First-principles data

Ti3VO8 (Cm), -1% biaxial strain in the (001) plane by PBEsol -> largest spin moment on one atom 0.605 μB, energy relative to the unstrained cell 2.593 meV/atom, mean in-plane stress, positive in tension -3.440 GPa
ordered MnPS$_{1.5}$Se$_{1.5}$ (R3, #146), biaxially strained by +2% in the (0001) plane by rev-vdW-DF2 -> largest spin moment on one atom 4.175 μB, energy relative to the unstrained cell 6.123 meV/atom, mean in-plane stress, positive in tension 2.307 GPa [measured: unstrained MnPS1.5Se1.5 (alloy, layered rhombohedral, MnPSe3 type, R-3): ordered moment 4.37 μB (for Mn, 15 K, neutron magnetic PDF)]
VSeTe, sheet by PBE -> largest spin moment on one atom 1.063 μB
MnSnTa2O8 (C2/m), +2.4% biaxial strain in the (100) plane by PBEsol -> largest spin moment on one atom 4.329 μB, energy relative to the unstrained cell 5.514 meV/atom, mean in-plane stress, positive in tension 2.639 GPa
alpha-NaVO$_2$, biaxially strained by +3% in the (001) plane by PBE+U (remark: not the ground state) -> largest spin moment on one atom 1.745 μB [measured: unstrained NaVO2 (C2/m): ordered moment 0.98 μB (powder, for V)]
Ag4FeF7 (F-43m) by PBE+U -> largest spin moment on one atom 4.400 μB
Ta$_3$Mn$_2$Ga$_6$ (Pmmn, #59) by PBE -> largest spin moment on one atom 2.280 μB
NbZrCrN$_3$ (I4mm, #107), +1% biaxial (001) strain at constant perpendicular cell length by PBE (remark: doubtful: differences from other cells or methods may come from unequal k-meshes, smearings or other settings) -> largest spin moment on one atom 2.229 μB
Cr2Rh2O7 (Fd-3m) by PBE+U -> largest spin moment on one atom 2.830 μB
HfNbTi$_2$O$_8$ (Pmmm, #47), +2% biaxial (100) strain at constant perpendicular cell length by PBE -> largest spin moment on one atom 0.211 μB, energy relative to the unstrained cell 11.64 meV/atom, mean in-plane stress, positive in tension 7.927 GPa
Li$_5$CrFe$_4$O$_{10}$ (R$\bar{3}$m, #166) by PBE+U -> largest spin moment on one atom 4.280 μB
Fe$_7$CoPdNi$_5$ (P4mm, #99) by PBEsol -> largest spin moment on one atom 2.656 μB
Sc$_3$Fe$_4$Ge$_2$Si$_2$ (Immm, #71) by PBE -> largest spin moment on one atom 1.790 μB
YFeGe$_2$O$_7$ (C2/m, #12) by r2SCAN -> largest spin moment on one atom 4.160 μB
LaGdO$_2$S (P3m1, #156), uniaxial ε_[11$\bar{2}$0] = +3%, ε$_⊥$ = 0 by PBE -> largest spin moment on one atom 6.774 μB, energy relative to the unstrained cell 7.890 meV/atom, uniaxial stress, positive in tension 4.620 GPa
Li$_3$GdCl$_6$ (C2/c, #15) by PBE+U -> largest spin moment on one atom 6.850 μB